We ran HSE06 on BaLa2O4 (space group Fd-3m) and found that its V/N is 20.4 A^3/atom.

When CuAl8 (space group I4/mmm) ((001) in-plane biaxial strain of -1%) is calculated with EAM (force field), the V/N is 14.8 A^3/atom.

We ran SevenNet-0 (machine-learned potential) on VNbFe4 (space group F-43m) and found that its V/N is 12.2 A^3/atom.

When RuCu3Al6 (space group P3m1) is calculated with AM05, the V/N is 14.8 A^3/atom.

When Pt7Pd (space group Fm-3m) is calculated with TM, the V/N is 15.0 A^3/atom.

When BaAgCu2 (space group R-3m) is calculated with vdW-DF-C09, the V/N is 22.7 A^3/atom.

When gamma-TeO2 (space group P212121) is calculated with HSE06, the V/N is 16.4 A^3/atom. As measured, TeO2 (P212121) has a volume of 15.23 Å³/atom (diffraction).

We ran r2SCAN on Ba2SrY3Ag3Al3 (space group Imm2) and found that its V/N is 28.2 A^3/atom.

We ran PET-OMAD-S (machine-learned potential) on Nb3Au2 (space group I4/mmm) (-3% uniaxial deformation along [001]) and found that its V/N is 17.1 A^3/atom. Experiment gives unstrained Nb3Au2 (I4/mmm) a volume of 17.34 Å³/atom (diffraction).

When In2B2PAs3 (space group Cm) is calculated with r2SCAN, the V/N is 19.7 A^3/atom.

We ran r2SCAN on UCo3 (space group R-3m) and found that its V/N is 12.8 A^3/atom.

When MgCd3SSe3 (space group P3m1) ((0001) in-plane biaxial strain of -3%) is calculated with r²SCAN+rVV10, the V/N is 26.1 A^3/atom.

We ran LDA on Hf3VCo4 (space group P4/mmm) (remark: doubtful) and found that its V/N is 13.7 A^3/atom.

When NaAgBaFeV2O8 (space group P3m1) ((0001) in-plane biaxial strain of -1%) is calculated with r2SCAN, the V/N is 12.8 A^3/atom.

When CClN (space group I4mm) (pressurized to 6 GPa) is calculated with LDA, the V/N is 15.7 A^3/atom. In experiments on CClN (Pmmn) at ambient pressure, the volume is 21.63 Å³/atom (diffraction).

When BaPdSb (space group P63/mmc) is calculated with r²SCAN+SOC, the V/N is 30.2 A^3/atom.